First-principles data

formula	symmetry	theory	average volume per atom [Å^3/atom]	experiment
SrAg5	P6/mmm	DFT-r2SCAN	21.6	volume 21.47 Å³/atom (diffraction)
RhPt2Sn	P4/mmm, #123	DFT (LDA)	15.4	-
PtCu2Al	P4/mmm, #123	MS2	12.9	-
MoZn2	R-3m	BEEF-vdW	15.4	-
MgSn2Se3	P-3m1, #164	DFT-r2SCAN	25.2	-
Ta2Al3Pb	Fmmm, #69	DFT-r2SCAN	22.2	-
TaPt	P4/nmm, #129	DFT-r2SCAN	16.7	-
Y2Ni2Te	P-6m2, #187	DFT-PBEsol	21.5	-